Simulation summary

- Mg4VN4 (P-43m): DFT (PBEsol) average DOS within approximately ±0.2 eV of the Fermi level 0.324 states/eV per atom, spin polarization near EF 99.39 %, GH 78.45 GPa, aggregate Young's modulus Y (VRH) 196.7 GPa, stiffness matrix element C11 248.2 GPa, stiffness matrix element C12 75.65 GPa
- Ag3In3PbSb (Pm): LAK (remark: doubtful: it includes the strain energy of another functional's geometry) formation energy per atom 0.10 eV per atom
- Ge6SeTe5 (Cm), +1% biaxial strain in the (001) plane: DFT (LDA) hole effective mass (harmonic mean over directions) 0.166 m0, strain energy Es 1.157 meV per atom, mean in-plane stress σ∥ (positive = tensile) 0.729 GPa
- Sn2Si2CGe3 (R3m): DFT (LDA) formation energy per atom 0.52 eV per atom
- ordered GaP0.5As0.5 (C2): DFT (PBE) lowest zone-center optical phonon frequency (negative if imaginary) 76.82 cm⁻¹
- Pb6SnSe7 (I4/mmm), +2% uniaxial strain along [001], other dimensions held: DFT (LDA) (remark: doubtful: the gap is so narrow that the bands may be crossed or inverted) computed Eg 0.13 eV
- tetragonal indium monotelluride: DFT (PBE) incompressibility 20 GPa [experiment: bulk modulus 28.7 GPa (high-pressure diffraction)]
- Ag3In3GaSb (Pm), on the lattice of Ag3In3SnSb: DFT (PBE) average DOS within approximately ±0.2 eV of the Fermi level 0.382 states/eV per atom
- YGaScN3 (Cm), on the lattice of YGaAlN3: DFT (PBEsol) average nearest-neighbor distance 1.966 Å, ⟨d⟩ from the Sc site to its 4 NNs 2.000 Å
- ReMoO6 (P4/mmm): DFT (PBE) atomic volume 13.7 Å3/atom
- YIn2Ga9N12 (P1), -1.5% biaxial strain in the (010) plane: DFT (PBE) computed direct band gap 1.236 eV
- zinc-blende Si0.5Ge0.5: MS2 computed direct band gap 2.610 eV
- NbW3S2Se6 (Cm), -0.8% biaxial strain in the (001) plane: PBE+D3(BJ) atomic volume 19.2 Å3/atom
- LiCd3 (Pm-3m): PET-OMat-S (machine-learned potential) atomic volume 20.8 Å3/atom
- BC2P (Pmm2): DFT (PBEsol) density 3.322 g/cm3, average nearest-neighbor distance 1.701 Å, lattice constant a 2.836 Å, unit cell dimension b 2.845 Å, length of lattice vector c 4.077 Å, ⟨d⟩ from the P site to its 4 NNs 1.841 Å
- GaAl6BSb8 (P-42m): DFT (PBE) atomic volume 28.6 Å3/atom
- Sn2GeSeTe2 (P21/m): PBE0@PBE (remark: doubtful: the step to a band edge, which was taken from another method's bands, may not hold here) computed direct band gap 0.871 eV
- SiO2 (silica) (I-42d), at 8 GPa: PET-OMAD-S+D3(BJ) (machine-learned potential) atomic volume 11.3 Å3/atom [experiment: SiO2 (P3121) at ambient pressure: volume 12.58 Å³/atom (diffraction)]
- TiRuV4W2O20 (Pm), +2.4% uniaxial strain along [001]: DFT (PBE) strain energy Es 2.697 meV per atom, longitudinal stress in uniaxial tension (+) or compression (−) 2.333 GPa
- Si2CGe (I-42d), +1.5% biaxial strain in the (100) plane: PET-OMat-S (machine-learned potential) strain energy Es 4.940 meV per atom, mean in-plane stress σ∥ (positive = tensile) 3.432 GPa
- Ba4Sb3 (I-43d): MACE-MPA-0 (machine-learned potential) stiffness matrix element C11 11.40 GPa, stiffness matrix element C12 16.99 GPa, stiffness matrix element C44 2.51 GPa
- HfTi6C7 (R-3m): GFN1-xTB (tight binding) atomic volume 10.1 Å3/atom
- VTaNbC3 (P3m1): SevenNet-l3i5 (machine-learned potential) lowest zone-center optical phonon frequency (negative if imaginary) 93.87 cm⁻¹
- ordered Al0.5Ga0.5N (P-6m2): PBEsol+D3(BJ) atomic volume 14.4 Å3/atom
- TiSi2C3 (P3m1): DFT (r2SCAN) effective mass of electrons 0.94 m0
- rutile vanadium dioxide, started as rutile: DFT (PBEsol) (remark: doubtful: it includes the strain energy of another functional's geometry) formation energy per atom -2.44 eV per atom [experiment: formation enthalpy -713 kJ/mol, or -2.46 eV/atom (tetragonal)]
- ordered TaW1.5Mo0.5N3 (Amm2): PET-MAD-S 1.6 (machine-learned potential) lowest zone-center optical phonon frequency (negative if imaginary) 92.94 cm⁻¹
- ordered Na0.5Li0.5CuSe (Immm), +1% biaxial strain in the (001) plane: DFT (PBEsol) strain energy Es 0.480 meV per atom, mean in-plane stress σ∥ (positive = tensile) 0.305 GPa
- In (Fm-3m): DFT (PBE) density 6.936 g/cm3, average nearest-neighbor distance 3.387 Å, lattice constant a 4.791 Å, ⟨d⟩ from the In site to its 12 NNs 3.387 Å [experiment: In (A6, I4/mmm): density 7.31 g/cm³ (298 K)]
- ScGaAl2P4 (P4/mmm), +1% biaxial strain in the (001) plane: MACE-MPA-0 (machine-learned potential) atomic volume 17.4 Å3/atom
- NaCl-type tin selenide, +0.75% biaxial strain in the (001) plane: rev-vdW-DF2 atomic volume 27.7 Å3/atom [experiment: unstrained SnSe (Fm-3m): volume 27.27 Å³/atom (diffraction)]
- Al4N3F3 (C2), +2% biaxial strain in the (001) plane, other dimensions held: DFT (PBEsol) hole effective mass (harmonic mean over directions) 2.079 m0